Band gap: theory against experiment

vacancy-ordered double perovskite Cs2PtI6: experiment: 1.3 eV (optical gap, powder, UV-vis-NIR with integrating sphere) | calculated: PBE0 1.90 eV; r2SCAN meta-GGA 0.74 eV; DFT-LDA 0.44 eV; GGA-PBE 0.62 eV; mBJ 1.10 eV
LaAlGe (I41md): experiment: 0 eV (a metal, no gap) | calculated: WC 0.00 eV; DFT-LDA 0.00 eV; GGA-PBE 0.00 eV; revTPSS 0.00 eV; HSE06 hybrid DFT 0.00 eV
CeCuAl3 (I4mm): experiment: 0 eV (tetragonal BaNiSn3 type, metallic, no gap) | calculated: r2SCAN meta-GGA 0.00 eV
Tl2Cu2SnS4 (Ibam): experiment: 1.4 eV (powder) | calculated: GGA-PBE 0.20 eV; r2SCAN meta-GGA 0.43 eV; GGA-PBEsol 0.00 eV; PBE0 1.94 eV; HSE06 hybrid DFT 1.04 eV
L12 ScGa3: experiment: 0 eV (a metal, no gap) | calculated: DFT-LDA 0.00 eV; r2SCAN+rVV10 0.00 eV; HSE06 hybrid DFT 0.00 eV; GGA-PBEsol 0.00 eV; GGA-PBE 0.00 eV
β-Eu2SiO4: experiment: 2.5 eV (295 K, optical absorption edge) | calculated: HSE06 hybrid DFT 2.47 eV; r2SCAN meta-GGA 0.56 eV
A15 Nb3Pb: experiment: 0 eV (A15, a metal, no gap) | calculated: GGA-PBEsol 0.00 eV; DFT-LDA 0.00 eV; HSE06 hybrid DFT 0.00 eV; GGA-PBE 0.00 eV; r2SCAN meta-GGA 0.00 eV
gamma-brass Cu5Zn8: experiment: 0 eV (metallic, no gap) | calculated: r2SCAN meta-GGA 0.00 eV; r2SCAN+rVV10 0.00 eV; GGA-PBE 0.00 eV; RPBE 0.00 eV; GGA-PBEsol 0.00 eV
YCoC (P42/mmc): experiment: 0 eV (a metal, no gap) | calculated: PBEsol+SOC 0.00 eV; r2SCAN meta-GGA 0.00 eV; HSE06 hybrid DFT 0.00 eV; GGA-PBEsol 0.00 eV; DFT-LDA 0.00 eV
zircon-type ZrSiO4: experiment: 6.5 eV (body-centred tetragonal, approximate experimental value); 7.1 eV (estimate from synchrotron-excited luminescence spectra) | calculated: GGA-PBEsol 4.69 eV; PBE0 7.27 eV; mBJ 5.65 eV; GW (G0W0 from r2SCAN) 7.30 eV; GGA-PBE 4.60 eV
YbNi2B2C (I4/mmm): experiment: 0 eV (a metal, no gap) | calculated: HSE06 hybrid DFT 0.00 eV; r2SCAN meta-GGA 0.00 eV; GGA-PBEsol 0.00 eV
BiCuSeCl2 (Pnma): experiment: 1.33 eV (powder, 300 K, diffuse reflectance) | calculated: r2SCAN+D4 0.95 eV; r2SCAN+rVV10 0.94 eV; HSE06 hybrid DFT 1.79 eV
LaAgAs2 (Pbcm): experiment: 0 eV (a metal, no gap) | calculated: HSE06 hybrid DFT 0.00 eV; r2SCAN meta-GGA 0.00 eV
Sc6FeTe2 (P-62m): experiment: 0 eV (a metal, no gap) | calculated: GGA-PBEsol 0.00 eV; DFT-LDA 0.00 eV; r2SCAN meta-GGA 0.00 eV
Pb2P2S6 (P21/c): experiment: 2.57 eV; 2.46 eV (monoclinic); 2.6 eV | calculated: mBJ 2.95 eV; r2SCAN meta-GGA 2.57 eV; GGA-PBEsol 2.10 eV; DFT-LDA 2.04 eV; GGA-PBE 2.25 eV
ZrO2 (Fm-3m): experiment: 5.8 eV (cubic fluorite, indirect); 5.7 eV (cubic) | calculated: vdW-DF-cx+U 3.35 eV; TPSS 3.60 eV; r2SCAN+rVV10 3.88 eV; DFT-LDA 3.37 eV; GGA-PBE 3.49 eV